Simulation summary

Ti$_{3}$WAl$_{8}$ (No. 38) was studied in r2SCAN, where its theoretical E$_{g}$ equals 0.0 eV. Ag$_{8}$O$_{3}$S (No. 111) was studied in PBEsol0, where its theoretical E$_{g}$ equals 2.1 eV. ordered In$_{0.5}$Ga$_{0.5}$N (No. 115) was studied in GW (G0W0 from PBEsol), where its theoretical E$_{g}$ equals 0.8 eV. Experiment gives In0.5Ga0.5N (alloy, wurtzite, P63mc) a band gap of 1.75 eV (film, 295 K, optical absorption). BaCo$_{2}$Bi$_{2}$O (No. 123) was studied in HSEsol, where its theoretical E$_{g}$ equals 0.0 eV. ordered HgS$_{0.6}$Te$_{0.4}$ (No. 160) was studied in PBEsol+D3(BJ), where its theoretical E$_{g}$ equals 0.0 eV. Within PBE0@PBE, ordered Ge$_{1.5}$Si$_{1.5}$N$_{4}$ (No. 6) is found to have a theoretical E$_{g}$ of 5.3 eV. AuF2 (Pbca) was studied in rVV10, where its theoretical E$_{g}$ equals 0.0 eV. Within GW (G0W0 from PBE), cubic GeTe (No. 225) (remark: doubtful: the step to a band edge, which was taken from another method's bands, may not hold here) is found to have a theoretical E$_{g}$ of 0.3 eV. In experiments on GeTe (distorted rock salt, R3m), the band gap is 0.6 eV. Within PBEsol, TiNbW₂Co₈ (P3m1) ((112̄0)-plane biaxial strain: +0.75%) is found to have a theoretical E$_{g}$ of 0.0 eV. ThOs$_{2}$Ge$_{2}$ (No. 139) was studied in LDA, where its theoretical E$_{g}$ equals 0.0 eV. CsGeI$_{2}$Br (No. 47) (-1.6% biaxial strain in the (001) plane) was studied in LDA (VWN), where its theoretical E$_{g}$ equals 1.3 eV. An atomically thin sheet of ZrNCl (-1.2% biaxial strain in its plane) was studied in r2SCAN, where its theoretical E$_{g}$ equals 2.4 eV.